GGA-PBEsol gives a (0001)-oriented NaHf3N4 surface (space group P6_3/mmc, no. 194) a workfunction of 2.33 eV.
HSE06+D3 predicts that AgGaSe2 (space group P-4m2, no. 115) has a volume of 23.9 Å3/atom. Experimentally, AgGaSe2 (I-42d) has a volume of 24.26 Å³/atom (diffraction).
the study of doping limits (r2SCAN+rVV10, against HSE06's band edges) gives Zn3TeSe2 (space group Cc, no. 9) an n-type doping limit below the CBM of 0.10 eV and a lowest Fermi level attainable by p-type doping, referenced to the VBM of -0.41 eV.
r2SCAN+rVV10 gives a (001)-oriented Ag2SiS3 surface (space group P2_1/c, no. 14) an electron affinity χ from a semilocal functional of 3.85 eV and a semilocal IP of 5.67 eV.